DFT results

We ran revPBE on rock-salt ZrC (space group Fm-3m) and found that its density of states N(E) averaged over approximately E<sub>F</sub> ± 0.4 eV is 0.160 states/eV per atom.
When 3R-InCuO<sub>2</sub> is calculated with PET-OMAD-S (machine-learned potential), the Voigt–Reuss–Hill shear modulus is 32.90 GPa, the Young's modulus (Voigt–Reuss–Hill average) is 91.14 GPa, the elastic stiffness constant C<sub>11</sub> is 176.1 GPa, the elastic stiffness constant C<sub>12</sub> is 80.08 GPa, the elastic stiffness constant C<sub>13</sub> is 101.5 GPa and the elastic stiffness constant C<sub>33</sub> is 332.3 GPa.
We ran DFT-PBEsol on Al<sub>3</sub>InAs<sub>4</sub> (space group P-43m) and found that its wavenumber of the lowest-lying optical phonon at the Brillouin zone centre (negative if imaginary) is 65.90 1/cm, its lattice thermal conductivity (κ<sub>xx</sub> + κ<sub>yy</sub> + κ<sub>zz</sub>)/3 at 300 K is 24.19 W/(m·K) and its orientation-averaged phonon thermal conductivity at 300 K for isotopically pure material is 24.23 W/(m·K).
We ran DFT-PBE on TaVO<sub>4</sub> (space group I-4m2) and found that its density of states N(E) averaged over approximately E<sub>F</sub> ± 0.2 eV is 0.460 states/eV per atom, its spin polarization around the Fermi energy is 90.34 % and its largest single-site spin moment (m<sub>max</sub>) is 1.464 μB.
We ran PET-OMAD-S (machine-learned potential) on cubic Al<sub>3</sub>Zr and found that its polycrystalline longitudinal elastic wave velocity v<sub>l</sub> is 6.391 km/s, its shear sound speed (polycrystalline) is 3.705 km/s and its θ<sub>D</sub> from the mean sound velocity is 477.2 K. Measurements on Al3Zr (I4/mmm) find a Debye temperature of 577 K (single crystal, 295 K, from elastic constants, ultrasonic velocities).
When AlCuPt (space group Imm2) (lattice fixed to that of NiCuAl) is calculated with DFT-r2SCAN, the density of states N(E) averaged over approximately E<sub>F</sub> ± 0.2 eV is 0.234 states/eV per atom and the mean Fermi velocity ⟨v<sub>F</sub>⟩ is 10.03 10⁵ m/s.
We ran DFT-PBEsol on MoSiC<sub>2</sub> (space group P6<sub>3</sub>mc) and found that its atomic volume is 11 Å3/atom.
When zinc-blende ZnS (space group F-43m) is calculated with DFT-r2SCAN, the atomic volume is 20 Å3/atom. As measured, it has a volume of 19.84 Å³/atom (diffraction).
We ran DFT-PBE on Al<sub>4</sub>Sb<sub>3</sub>P (space group P-43m) and found that its atomic volume is 28 Å3/atom.
When Ru<sub>2</sub>Nb<sub>4</sub>CN (space group P-3m1) is calculated with PET-MAD-S 1.6 (machine-learned potential) (remark: without LO-TO splitting), the top zone-centre optical mode is 591 1/cm.
We ran SevenNet-0 (machine-learned potential) on TiSe<sub>2</sub> (space group I4<sub>1</sub>/amd) and found that its atomic volume is 23 Å3/atom. Experiment gives TiSe2 (P-3m1) a volume of 21.80 Å³/atom (diffraction).
We ran DFT-PBE on SnAuAg (space group R3m) and found that its enthalpy of formation is 0.0 eV/atom.